crystal  symmetry  system  method  remark  result  experiment
Sn5Ge3  Cm  Cm order with 50% unlike pairs  DFT (r2SCAN)  -  DOS near E_F (about ±0.2 eV) 0.048 states/eV per atom; energy measured from that of the Cm ordering with an unlike-pair fraction of 75% 19.21 meV atom⁻¹  -
tetragonal TiSiC2  P-4m2  -  DFT-PBEsol  -  lowest zone-centre optic mode frequency (negative when imaginary) 255.5 cm⁻¹  -
spinel Zr3N4  -  -  B3LYP  -  calculated direct band gap 2.203 eV  Zr3N4 (cubic (c-Zr3N4), I-43d): band gap 1.6 eV
orthorhombic SiO2  Pna2_1  -1.5% uniaxial strain along [001]  DFT-PBE  -  mean atomic volume 15.2 Å3/atom  unstrained SiO2 (P3221): volume 12.58 Å³/atom (298 K, diffraction)
Sr2HfTiO6  P4/mmm  at 5 GPa  DFT-PBEsol  doubtful  harmonic average of the effective mass of holes over crystal directions 1.204 m_0  -
monoclinic Ti3VSi3Ge  Pm  -  DFT (LDA)  -  mean atomic volume 14.1 Å3/atom  -
VRh2Sn  I4/mmm  -0.5% biaxial strain in the (001) plane  DFT (r2SCAN)  -  lattice strain Δd/d_0 of the (001) planes 0.533 %  -
rhombohedral AlFeBi2O6  R3  -  DFT-PBEsol  not the ground state; doubtful  harmonic average of the effective mass of holes over crystal directions 4.891 m_0  -
hexagonal Cu3Co5  P-6m2  on the lattice of Co5Pd3  PW91  -  net magnetization 1.09 μB per atom  -
L12 Zn3Ti  -  -1% uniaxial strain along [110]  SevenNet-l3i5 (machine-learned potential)  -  mean atomic volume 15.1 Å3/atom  unstrained Zn3Ti (Pm-3m): volume 15.20 Å³/atom (diffraction)
ZrTiPTe2  -  2D sheet, +1.2% uniaxial strain in its plane, at right angles to a shortest lattice vector  PW91  -  DOS near E_F (about ±0.2 eV) 0.437 states/eV per atom  -
cubic VZrCl6  Fm-3m  -  DFT-PBE  not the ground state  heat of formation -1.69 eV per atom  -
β-WP2  -  -  DFT-PBE  -  DOS near E_F (about ±0.2 eV) 0.188 states/eV per atom  -
rhombohedral Ni3PO4F3  R3  -  DFT (r2SCAN)  -  net magnetization 0.00 μB per atom  -
trigonal Pt2S3Se  P3m1  at 1 GPa  PET-OMat-S+D3(BJ) (machine-learned potential)  -  mean atomic volume 18.6 Å3/atom  -
monoclinic AlNb4N5  C2/m  -2% biaxial strain in the (100) plane  DFT-PBE  -  mean atomic volume 10.2 Å3/atom  -
hexagonal ZnMg  P-6m2  -  DFT (LDA)  -  DOS near E_F (about ±0.2 eV) 0.326 states/eV per atom; mean magnitude of the group velocity on the Fermi surface 11.15 10⁵ m/s  -
cubic NiCo3Si8  Pm-3m  +2.4% uniaxial strain along [001], other dimensions held  DFT-PBEsol  -  DOS near E_F (about ±0.4 eV) 0.316 states/eV per atom  -
monoclinic Ge3Si  C2/m  -  PET-OMAD-S (machine-learned potential)  without LO-TO splitting  highest phonon wavenumber at q = 0 (without LO–TO splitting) 446 cm⁻¹  -
CdI2-type FeI2  -  +2% biaxial strain in the (0001) plane  rev-vdW-DF2  -  mean atomic volume 30.8 Å3/atom  -
zinc-blende GaAs  F-43m  +1.5% biaxial strain in the (001) plane, other dimensions held  DFT-PBE  -  mean nearest-neighbour (NN) spacing 2.514 Å; minimum first-shell coordination distance d_min of As 2.514 Å; d_max from As to its first coordination shell 2.514 Å  -
orthorhombic TiZrPb2O6  Pmm2  -  GW (G0W0 from PBEsol)  -  calculated electronic band gap 3.78 eV  -
monoclinic ZrSnS2Se2  P2/m  -  PBE+D3(BJ)  -  ρ 5.055 g/cm3; mean nearest-neighbour (NN) spacing 2.622 Å; lattice constant a 5.909 Å; length of lattice vector b 3.701 Å; cell length c 6.493 Å; conventional-cell β 91.84 deg  -
Fe  Fm-3m  -  DFT-PBE  doubtful  mean atomic volume 10.2 Å3/atom  volume 11.58 Å³/atom (diffraction)